Simulation summary

| Crystal | Space group | System | Theory | Remark | Result | experiment |
|---|---|---|---|---|---|---|
| LaInGa | P-6m2 | +1.5% biaxial strain in the (10-10) plane | DFT (PBE) | - | density of states N(E) averaged over approximately EF ± 0.2 eV 0.554 states/eV per atom; average Fermi velocity 4.935 10⁵ m/s | - |
| epsilon-FeSi | P213 | +1.6% uniaxial strain along [111], other dimensions held | DFT (PBEsol) | without LO-TO splitting | highest optical phonon frequency at Γ 474 1/cm | unstrained FeSi (cubic, P213): highest zone-centre phonon 466 cm⁻¹ (single crystal, 20 K, infrared reflectivity with Kramers-Kronig analysis) |
| LuV4Sn2 | Pnnm | - | DFT (PBE) | - | atomic volume 18.8 A^3/atom | - |
| matlockite-type BaFI | P4/nmm | -0.75% uniaxial strain along [110] | DFT (PBE) | - | lowest optical-branch frequency at the BZ center (negative for an imaginary mode) 55.65 1/cm; mean high-frequency relative permittivity 3.588; direction-averaged n(0) 1.894 | - |